Simulation summary

Task: estimate the Stillinger-Weber (force field) result for rhombohedral Zn7S4Te3 (R3m).
Answer: shear modulus (Hill average) 35.24 GPa, Young's modulus (Hill average) 94.91 GPa, elastic constant C11 186.8 GPa, elastic constant C12 93.90 GPa, elastic constant C13 67.77 GPa and elastic constant C33 125.4 GPa

Task: estimate the optB86b-vdW result for rhombohedral Ba2AuAl2 (R-3m) (remark: doubtful).
Answer: density of states within about 0.2 eV of the Fermi level 0.928 states/eV per atom

Task: estimate the GGA-PBEsol result for tetragonal RbMgSb (P4/nmm).
Answer: lowest optical phonon at the zone centre (negative if imaginary) 62.47 cm⁻¹

Q: What does optB88-vdW give for In2SnSi3O11 (P1)?
A: The theoretical smallest direct gap is 2.309 eV.

Task: estimate the HSEsol result for hexagonal Ti4C2PS (P-6m2).
Answer: density of states within about 0.2 eV of the Fermi level 0.321 states/eV per atom

Task: estimate the HSE result for tetragonal V2WIn (P4/mmm).
Answer: elastic constant C44 112.2 GPa, Poisson's ratio (Hill average) 0.275, longitudinal speed of sound in a polycrystal 5.062 km/s, transverse speed of sound in a polycrystal 2.818 km/s and elastic Debye temperature 372.7 K

Q: What does PET-OMat-S+D3(BJ) (machine-learned potential) give for BaAg2HfSe2S2 (C2)?
A: The formation energy is -1.09 eV/atom.

Task: estimate the HSE03 result for cubic ScCo2Sn (Fm-3m) (remark: doubtful).
Answer: volume 16.2 Å³/atom
In the lab, it shows a volume of 14.81 Å³/atom (diffraction).

Task: estimate the r²SCAN result for orthorhombic BaScLiSSe2 (Cmcm).
Answer: lowest optical phonon at the zone centre (negative if imaginary) 64.75 cm⁻¹, mean electronic relative permittivity 6.239 and long-wavelength refractive index (mean over directions) 2.498

Q: What does HSE06+D3(BJ) give for orthorhombic AgHSe (Aem2) (under biaxial strain of +3% in the (100) plane) (remark: doubtful: it relaxed to a cell whose proportions differ from the given one's by over 8%; without LO-TO splitting)?
A: The highest zone-center phonon is 2348 cm-1.

Q: What does HSEsol give for AlBAsSb (R3m) (remark: doubtful: the cell's symmetry or starting geometry may have kept it from a lower structure)?
A: The density of states within about 0.2 eV of the Fermi level is 0.087 states/eV per atom.

Q: What does SevenNet-0 (machine-learned potential) give for tetragonal LaPtIrGe2 (I-4m2) (remark: without LO-TO splitting)?
A: The highest zone-center phonon is 205 cm-1.